With GGA-PBE, we obtain for the (110) surface of HfGeTe4 (space group Cmc21) (3.8 Å film) a theoretical band gap of 1.26 eV. Measurements on bulk HfGeTe4 (Cmc21) find an optical gap of 0.6 eV (assuming an indirect gap, at room temperature, from a Tauc plot of absorption).
Calculations on a 2D sheet of Mo1 S3 Se3 W2 (space group Cm) (2 layers thick) with HSE06@PBE yield a theoretical band gap of 1.74 eV.
Calculations on the (11-20) surface plane of As1 I1 Sn2 (space group R-3m) (film 8.5 angstroms in thickness) with DFT-LDA yield a theoretical band gap of 0.00 eV.
Calculations on 6R-plumbous iodide with HSE06@PBE yield a theoretical band gap of 2.82 eV. Measurements on PbI2 (P-3m1) find a band gap of 2.32 eV (298 K, direct).
Calculations on Si4 Ti1 Zr1 (space group C2/m) with GGA-PBE yield a theoretical band gap of 0.00 eV.
With HSE06@PBE, we obtain for the (100) surface plane of Ga5 P4 Sb1 (space group Imm2) (film 4.0 angstroms in thickness) a theoretical band gap of 2.37 eV.
Calculations on Bi2 Ge2 Te5 (space group Cm) with HSE yield a theoretical band gap of 0.43 eV.
With HSE, we obtain for the (11-20) surface plane of Al1 As1 In1 P1 (space group R3m) (film 4.1 angstroms in thickness) a theoretical band gap of 2.66 eV.
Calculations on Ge1 S6 Se2 Sn3 (space group P1) with GGA-PBEsol yield a theoretical band gap of 1.61 eV.
With HSE, we obtain for the (001) surface plane of open-framework elemental silicon (Si24) (H-terminated 12.7 Å slab) a theoretical band gap of 1.16 eV. Experimentally, bulk Si (Cmcm) has a band gap of 1.29 eV (powder, optical absorption edge).
With GGA-PBE, we obtain for double perovskite strontium copper tungstate a theoretical band gap of 0.00 eV.
With HSE, we obtain for the (010) surface plane of Cu3 In2 O6 Sc1 (space group C2/m) (film 14.8 angstroms in thickness) a theoretical band gap of 1.73 eV.
Calculations on a 2D sheet of Hf1 Pt2 S1 Se5 (space group Cm) (1-layer) with PBE+D3(BJ) yield a theoretical band gap of 0.69 eV.
With HSE03, we obtain for a 2D sheet of S3 Se3 Sn2 Zr1 a theoretical band gap of 1.05 eV.
Calculations on a 2D sheet of 1T-stannic selenide (2 layers thick) with HSE03 yield a theoretical band gap of 1.11 eV. As measured, bulk SnSe2 (P-3m1) has a band gap of 1.03 eV.
With PBE+D3(BJ), we obtain for a sheet of InGaSe2 (space group Cm) (2 layers) a theoretical band gap of 1.18 eV.
With GGA-PBE, we obtain for PdCoOSe (space group R3m) a theoretical band gap of 0.00 eV.
Calculations on the (0001) surface of MoSnSi (space group P3212) (11.7 Å film) with HSE03 yield a theoretical band gap of 0.00 eV.
With GGA-PBEsol, we obtain for the (11-20) surface plane of Al1 As4 B1 Ga2 (space group P3m1) (film 3.8 angstroms in thickness) a theoretical band gap of 1.35 eV.
Calculations on TiO2-II (space group Pbcn) with B3LYP yield a theoretical band gap of 4.38 eV. In experiments on TiO2 (Pbcn), the band gap is 3.18 eV (powder, nanostructure, valence-loss EELS and UV-VIS diffuse reflectance).
With HSE06@PBE, we obtain for the (110) surface plane of stannic sulfide (SnS2) (space group I-42d) (film 6.1 angstroms in thickness) a theoretical band gap of 1.99 eV. Experiment gives bulk SnS2 (berndtite, P-3m1) a band gap of 2.1 eV.
With r²SCAN+D3(BJ), we obtain for a 2D sheet of S1 Se1 Zr1 (space group P3m1) (5 layers thick) a theoretical band gap of 0.81 eV. In the lab, bulk S1 Se1 Zr1 (alloy, P-3m1) shows a band gap of 1.32 eV (optical absorption).
Calculations on the (10-10) surface of wurtzite BP (space group P63mc) (5.5 Å film) with HSE06@PBE yield a theoretical band gap of 1.71 eV. In experiments on bulk BP (F-43m), the band gap is 2.2 eV (powder, optical spectroscopy).
Calculations on Ge3 Si2 Sn1 (space group Cmc2_1) with HSE yield a theoretical band gap of 0.81 eV.
With DFT-LDA, we obtain for chalcopyrite copper aluminium disulphide a theoretical band gap of 1.54 eV. Experimentally, CuAlS2 (I-42d) has a band gap of 3.5 eV (chalcopyrite, direct).
With HSE06@PBE, we obtain for Cd3 S1 Se1 Te1 (space group Imm2) a theoretical band gap of 1.15 eV.
With vdW-DF-cx, we obtain for a 2D sheet of trigonal diindium trisulfide (space group P-3m1) (2 layers thick) a theoretical band gap of 0.76 eV. As measured, In2S3 (γ, P-3m1) has an optical gap of 1.44 eV (300 K, Sb-doped, absorption).
Calculations on a (11-20) slab of germanium(II) telluride (GeTe) (≈13-Å-thick layer) with GGA-PBE yield a theoretical band gap of 0.67 eV.
Calculations on the (110) surface of LiMgAs (space group F-43m) (6.6 Å film) with r²SCAN yield a theoretical band gap of 1.64 eV.
With WC, we obtain for a sheet of Ge2TeSe a theoretical band gap of 0.95 eV.
With r²SCAN, we obtain for the (100) surface plane of barium monosilicide (BaSi) (space group Cmcm) (film 12.3 angstroms in thickness) a theoretical band gap of 0.00 eV.
Calculations on the (110) surface plane of Al1 In1 N2 (space group I-42d) (film 10.0 angstroms in thickness) with GGA-PBEsol yield a theoretical band gap of 1.02 eV. Experimentally, Al0.5In0.5N (alloy, wurtzite, P63mc) has an optical gap of 2.56 eV (film, sputtered on sapphire, degenerate n-type 10^20-10^21 cm-3, Burstein-Moss shifted).